Experiment gives ZnO (P63mc) a saturation moment per atom of 0.0045 μB (298 K, defect-induced, 480 nm sputtered oxygen-tuned film; thicker films diamagnetic, SQUID magnetometry). According to r2SCAN+rVV10, wurtzite ZnO (P63mc) has a net magnetization of 0.0 μ_B/atom. According to r2SCAN, Al2La3O7 (I4/mmm) has a net magnetization of 0.0 μ_B/atom. At the r2SCAN level, infinite-layer FeSrO2 shows a net magnetization of 0.0 μ_B/atom. According to r2SCAN, NiFe2B (I-4) has a net magnetization of 1.4 μ_B/atom. According to r2SCAN, ZnPtTi6 (Pm-3) has a net magnetization of 0.0 μ_B/atom. According to r2SCAN, Ta2N (P-31m) has a net magnetization of 0.0 μ_B/atom. At the r2SCAN+U level, CoCu2O4 (Fd-3m) shows a net magnetization of 0.1 μ_B/atom. According to r2SCANh, Sr2FeAlO6 (Fm-3m) has a net magnetization of 0.0 μ_B/atom. According to r2SCAN, Fe2Ca3O7 (Cmc2_1) (remark: the magnetic order is undecided) has a net magnetization of 0.0 μ_B/atom. According to r2SCAN, IrSc2O6 (P4_2/mnm) has a net magnetization of 0.0 μ_B/atom. As measured, CuCr2O4 (I41/amd) has a net moment of 0.104 μB/atom (at 2 K, by SQUID magnetometry, on a powder). At the HSE06 level, copper chromite (I4_1/amd) shows a net magnetization of 1.0 μ_B/atom. According to r2SCAN, AlFe8Sc3 (R3m) (remark: the magnetic order is undecided) has a net magnetization of 0.0 μ_B/atom. At the r2SCAN+rVV10 level, sphalerite zinc selenide shows a net magnetization of 0.0 μ_B/atom. According to r2SCAN, WScN3 (R3c) has a net magnetization of 0.0 μ_B/atom. According to r2SCAN, AGGS (P1) has a net magnetization of 0.0 μ_B/atom. At the r2SCAN level, ZnTc2Zr3 (P-3m1) shows a net magnetization of 0.0 μ_B/atom. At the rev-vdW-DF2 level, LaI4 (P-1) shows a net magnetization of 0.0 μ_B/atom. According to r2SCAN+rVV10, Sc2CaTe4 (P2/m) has a net magnetization of 0.0 μ_B/atom. At the r2SCAN+rVV10 level, Sn2HgMgAs4 (I-4) shows a net magnetization of 0.0 μ_B/atom. According to r2SCAN+U, 3R-silver ferrite has a net magnetization of 0.0 μ_B/atom. At the r2SCAN level, hexagonal molybdenum phosphide shows a net magnetization of 0.0 μ_B/atom. At the r2SCAN level, ThS (Fm-3m) shows a net magnetization of 0.0 μ_B/atom. According to r2SCAN, BaSe2O5 (P21/c) has a net magnetization of 0.0 μ_B/atom. At the r2SCAN level, W2CoB2 (Immm) shows a net magnetization of 0.0 μ_B/atom. At the r2SCAN+rVV10 level, Ag2GaBSe4 (P1) shows a net magnetization of 0.0 μ_B/atom. According to r2SCAN, β-Zn2P2O7 (C2/m) has a net magnetization of 0.0 μ_B/atom. At the r2SCAN level, NaCaVO4 (Cmcm) shows a net magnetization of 0.0 μ_B/atom. At the r2SCAN level, Mn6LaGe6 (Cmmm) shows a net magnetization of 0.0 μ_B/atom. According to r2SCAN, TiNb2C2 (R-3m) has a net magnetization of 0.0 μ_B/atom. At the r2SCAN level, NbCrB (Pnma) shows a net magnetization of 0.0 μ_B/atom. According to r2SCAN, Ni6SiB (P4/mmm) (remark: the magnetic order is undecided) has a net magnetization of 0.2 μ_B/atom. According to r2SCAN, Y2MoO6 (I-42m) has a net magnetization of 0.0 μ_B/atom.